crystal, space group, system, experimental value, theory, remark, result
RbScCr2O8, C2/m, "F substituting for O (site 1 of 3), 1 in 24", -, DFT-PBEsol, -, ΔE_sub -0.35 eV
TaRuRh2, Cmcm, -, -, r2SCAN+SOC, doubtful: it includes the strain energy of another functional's geometry, ΔH_mix relative to TaRh3 (P63/mmc) and TaRu3 (P63/mmc) -10.20 meV per atom
yttrium nickel germanide (YNiGe), "Pnma, #62", "neutral boron interstitial defect (B_i), supercell of 24 atoms", -, r2SCAN+rVV10, -, density of states N(E) averaged over approximately EF ± 0.4 eV 0.460 states/eV per atom
ordered Ta0.6Nb0.4, "I4/mmm, #139", "neutral niobium-on-tantalum antisite (Nb_Ta) (next to 8 Nb), supercell of 25 atoms", -, DFT-r2SCAN, -, mean outward NN displacement Δr around the defect -0.009 Å; maximum change in position of a host atom 0.021 Å
Mg6ZrS8, I4/mmm, "Sb substituting for S (6-fold site), 1 in 16", -, DFT-r2SCAN, -, ΔE_sub 4.67 eV
La-Sc-Al compound LaScAl2, "Fm-3m, #225", "neutral lanthanum-on-aluminum antisite (La_Al), supercell of 64 atoms", -, DFT-HSE06, -, density of states N(E) averaged over approximately EF ± 0.4 eV 0.380 states/eV per atom
Zr-Co-Ni compound Zr2CoNi, "P2_1/m, #11", "(100) slab, slab thickness = 9.8 Å", -, r2SCAN+rVV10, -, theoretical VBM–CBM gap 0.00 eV
NiCuAl, I4mm, "neutral N interstitial, 27-atom cell", -, DFT-PBEsol, -, density of states N(E) averaged over approximately EF ± 0.4 eV 0.390 states/eV per atom
TiPd5Cu2, I4/mmm, "(100) surface, 9.8 Å film", -, DFT-PBEsol, -, γ_surf 1.99 J/m2
Cd5Se4Te, I-4, "(100) surface, 4.9 Å film", -, DFT-HSE06, -, γ_surf 0.47 J/m2
Cs2H6Si, "P-3m1, #164", "(11-20) slab, slab thickness = 11.5 Å", -, DFT-r2SCAN, -, γ_surf 0.34 J/m2
Ni6SbTe2, "I4mm, #107", "selenium-for-tellurium substitution (Se_Te) (8-fold site), 1 out of 8", -, DFT-r2SCAN, -, lattice parameter a 3.777 Å; c-axis length 18.96 Å; mean dopant–neighbour distance over the 8 closest atoms 2.544 Å; ΔV_atom/V_atom -0.773 %
Ta-Rh-Cu-Ga compound TaRhCuGa, "F-43m, #216", "(110) slab, slab thickness = 10.8 Å", -, WC, -, E_vac − EF 4.71 eV
Ni-In compound Ni7In3, "C2/m, #12", "(100) slab, slab thickness = 6.5 Å", -, DFT-HSE06, -, theoretical VBM–CBM gap 0.00 eV
ordered PbSe0.5Te0.5, "Pmn2_1, #31", "(100) slab, slab thickness = 9.1 Å", "bulk PbSe0.5Te0.5 (alloy, Fm-3m): band gap = 0.3 eV (300 K, optical gap)", HISS, -, "theoretical direct gap Eg,dir 1.532 eV"
ClOY, "R-3m, #166", -, "a = 3.776, c = 27.95 Å", HSE06+D3, -, lattice parameter a 3.778 Å; c-axis length 28.34 Å
rhombohedral Al4C3, "R-3m, #166", "fluorine-for-carbon substitution (F_C) (6-fold site), 1 out of 21", -, PBEsol+D3(BJ), doubtful: it includes the strain energy of another functional's geometry, ΔE_sub -0.94 eV
ScCo, Pm-3m, "(110) surface, 10.9 Å film", "bulk ScCo (CsCl type, Pm-3m): band gap = 0 eV (a metal, no gap)", HSE03, -, theoretical VBM–CBM gap 0.00 eV
barium arsenide (Ba2As), "I4/mmm, #139", "(100) slab, slab thickness = 12.3 Å", -, HSEsol, -, theoretical VBM–CBM gap 0.00 eV
Mn5Co6Si, Immm, "(001) surface, 17.8 Å film", -, DFT-HSE06, -, density of states N(E) averaged over approximately EF ± 0.2 eV 0.265 states/eV per atom; degree of spin polarisation around EF 9.90 %; largest single-site spin moment (m_max) 3.987 μ_B
Pd-Zn-In compound Pd8ZnIn2, "C2/m, #12", "(110) slab, slab thickness = 7.8 Å", -, WC, doubtful: it includes the strain energy of another functional's geometry, γ_surf 1.79 J/m2
Ba4ClSbTe2, "I4/mmm, #139", "(100) slab, slab thickness = 13.7 Å", -, DFT-HSE06, -, "theoretical direct gap Eg,dir 1.306 eV"
yttrium indium aluminum nitride (YInAl4N6), "Cm, #8", "germanium-for-aluminum substitution (Ge_Al) (site 1 of 2), 1 out of 12", -, DFT-PBEsol, -, ΔE_sub 3.53 eV
AsSn4Te7, "P-3m1, #164", "phosphorus-for-tellurium substitution (P_Te) (site 4 of 4), 1 out of 21", -, PET-MAD-S 1.6 (machine-learned potential), doubtful: it includes the strain energy of another functional's geometry, ΔE_sub 0.85 eV